compound  symmetry  theory  mean atomic volume [Å^3/atom]  measured
monoclinic VP₂O₇  C2/c  r²SCAN  12.1  volume = 12.21 Å³/atom (diffraction)
phase I of cesium nitrate  -  r²SCAN  18.3  CsNO3 (P31): volume = 17.70 Å³/atom (diffraction)